Compound, Space group, System, Theory, Remark, Result, lab value
A15 Nb3Pt, -, -, LAK, -, D(E) averaged from about 0.4 eV below to about 0.4 eV above E_F 1.021 states/eV per atom, -
CoPd5, P4/mmm, on the lattice of Rh5Co, PBEsol, -, D(E) averaged from about 0.4 eV below to about 0.4 eV above E_F 1.323 states/eV per atom; max. Γ phonon freq. (computed cell) 291.4 cm-1; largest atomic spin magnetic moment 1.992 μ_B, -
Cu2PbTe3, Cm, -, PBEsol, -, D(E) averaged from about 0.4 eV below to about 0.4 eV above E_F 0.528 states/eV per atom; max. Γ phonon freq. (computed cell) 185.8 cm-1, -
La2PdSi3, C2, -, PBEsol, -, D(E) averaged from about 0.4 eV below to about 0.4 eV above E_F 0.497 states/eV per atom, -
PbSi2Sn, R3m, -, PBEsol, -, D(E) averaged from about 0.4 eV below to about 0.4 eV above E_F 0.235 states/eV per atom; max. Γ phonon freq. (computed cell) 435.1 cm-1, -
CoIn4, I4/mmm, -, HSE06, "doubtful: a missing or small moment may come from starting with too little spin, or none", D(E) averaged from about 0.4 eV below to about 0.4 eV above E_F 0.595 states/eV per atom; max. Γ phonon freq. (computed cell) 199.4 cm-1, -
ordered ZrTaSi0.75Ge0.25, Amm2, -, LDA, -, D(E) averaged from about 0.4 eV below to about 0.4 eV above E_F 0.526 states/eV per atom, -
Ti2NbIr9, P-3m1, -, LDA, -, D(E) averaged from about 0.4 eV below to about 0.4 eV above E_F 0.568 states/eV per atom; excess enthalpy over a mechanical mixture of Pm-3m TiIr3 and Pm-3m NbIr3 -8.500 meV per atom, -
ZrScPd4Zn6, I4mm, -, vdW-DF-C09, -, D(E) averaged from about 0.4 eV below to about 0.4 eV above E_F 0.546 states/eV per atom, -
AlFe2Pt2, C2/m, -, PBEsol, -, D(E) averaged from about 0.4 eV below to about 0.4 eV above E_F 0.770 states/eV per atom; degree of spin polarisation around E_F -43.30 %; largest atomic spin magnetic moment 2.646 μ_B, -
CuIn3La, Fmm2, -, r²SCAN, -, D(E) averaged from about 0.4 eV below to about 0.4 eV above E_F 0.320 states/eV per atom, -
PdNi2AuSn2, Cmmm, -, PBEsol, -, D(E) averaged from about 0.4 eV below to about 0.4 eV above E_F 0.584 states/eV per atom; max. Γ phonon freq. (computed cell) 251.1 cm-1, -
TiNb2Al9, Fmmm, at 2.5 GPa, PBEsol, -, D(E) averaged from about 0.4 eV below to about 0.4 eV above E_F 0.280 states/eV per atom, -
RhInSn, Ima2, -, PBEsol, -, D(E) averaged from about 0.4 eV below to about 0.4 eV above E_F 0.477 states/eV per atom; max. Γ phonon freq. (computed cell) 229.7 cm-1; excess enthalpy over a mechanical mixture of I4/mcm RhSn2 and I4/mcm RhIn2 -0.813 meV per atom, -
AsGa6P2Sb3, C2/m, on the lattice of In6AsP2Sb3, r²SCAN, -, D(E) averaged from about 0.4 eV below to about 0.4 eV above E_F 0.409 states/eV per atom, -
Pt3Se8, R-3, -, GFN1-xTB (tight binding), -, D(E) averaged from about 0.4 eV below to about 0.4 eV above E_F 0.413 states/eV per atom, -
ordered WZrS3.5Se0.5, P3m1, on the lattice of W2Mo2S7Se, r²SCAN, -, D(E) averaged from about 0.4 eV below to about 0.4 eV above E_F 0.304 states/eV per atom, -
SrCu2Ag3, R3m, -, HSE06, -, D(E) averaged from about 0.4 eV below to about 0.4 eV above E_F 0.358 states/eV per atom; max. Γ phonon freq. (computed cell) 214.3 cm-1, -
Pd2Pt, P-3m1, -, HSE06, -, D(E) averaged from about 0.4 eV below to about 0.4 eV above E_F 1.245 states/eV per atom, -
ordered LaNi4Si0.5Ge0.5, Immm, -, LDA, -, D(E) averaged from about 0.4 eV below to about 0.4 eV above E_F 0.631 states/eV per atom, -
orthorhombic copper germanium selenide, -, -, revTPSS, -, D(E) averaged from about 0.4 eV below to about 0.4 eV above E_F 0.188 states/eV per atom, -
ordered Ta2.5Nb1.5Al0.5Ga0.5Ge, P1, -, vdW-DF2, -, D(E) averaged from about 0.4 eV below to about 0.4 eV above E_F 0.715 states/eV per atom; excess enthalpy over a mechanical mixture of P422 Ta8AlGaGe2 and P422 Nb8AlGaGe2 -2.311 meV per atom, -
AuNi4, C2/m, -, r2SCAN+rVV10, -, D(E) averaged from about 0.4 eV below to about 0.4 eV above E_F 1.094 states/eV per atom; degree of spin polarisation around E_F -72.56 %; largest atomic spin magnetic moment 0.835 μ_B, -
Co6GeSi2Zn3, Cmmm, -1% biaxial strain in the (001) plane, PBEsol, -, D(E) averaged from about 0.4 eV below to about 0.4 eV above E_F 0.530 states/eV per atom; strain energy 0.798 meV per atom; average in-plane stress (tensile positive) -1.381 GPa, -
Al2Ru, P4/mmm, -, r2SCAN-L, -, D(E) averaged from about 0.4 eV below to about 0.4 eV above E_F 0.395 states/eV per atom, -
theta-manganese mononitride, -, -1.5% uniaxial strain along [110], r²SCAN, -, D(E) averaged from about 0.4 eV below to about 0.4 eV above E_F 0.300 states/eV per atom; max. Γ phonon freq. (computed cell) 548.8 cm-1; largest atomic spin magnetic moment 3.434 μ_B; strain energy 1.638 meV per atom; applied uniaxial stress (σ > 0 for tension) -4.303 GPa, "unstrained MnN (theta-MnN, tetragonally distorted NaCl type, I4/mmm): ordered moment = 3.3 μB (for Mn, 300 K, neutron powder diffraction)"
ordered Ta0.5Nb0.5Pt2Al3, I4/mmm, -, HISS, -, D(E) averaged from about 0.4 eV below to about 0.4 eV above E_F 0.264 states/eV per atom, -
Ti2Se3Te, P-6m2, -, r2SCAN+rVV10, -, D(E) averaged from about 0.4 eV below to about 0.4 eV above E_F 0.554 states/eV per atom, -
BaMnSbSn, Cmcm, -, HSE06, -, D(E) averaged from about 0.4 eV below to about 0.4 eV above E_F 0.292 states/eV per atom; degree of spin polarisation around E_F -6.53 %; largest atomic spin magnetic moment 4.531 μ_B, -
Al2C4Mo5Ti, P3m1, on the lattice of TiNb5Al2C4, r²SCAN, -, D(E) averaged from about 0.4 eV below to about 0.4 eV above E_F 0.692 states/eV per atom, -
Mo2NbNi3Ru3W3, P-1, -, r²SCAN, "doubtful: the average over energy may be far from the value at the Fermi level itself, and can even change the other way", D(E) averaged from about 0.4 eV below to about 0.4 eV above E_F 0.611 states/eV per atom, -
Al2GaY6Zn3, Immm, -, r²SCAN, -, D(E) averaged from about 0.4 eV below to about 0.4 eV above E_F 0.557 states/eV per atom; max. Γ phonon freq. (computed cell) 258.6 cm-1; excess enthalpy over a mechanical mixture of Fm-3m Y2ZnAl and Fm-3m Y2ZnGa -1.654 meV per atom, -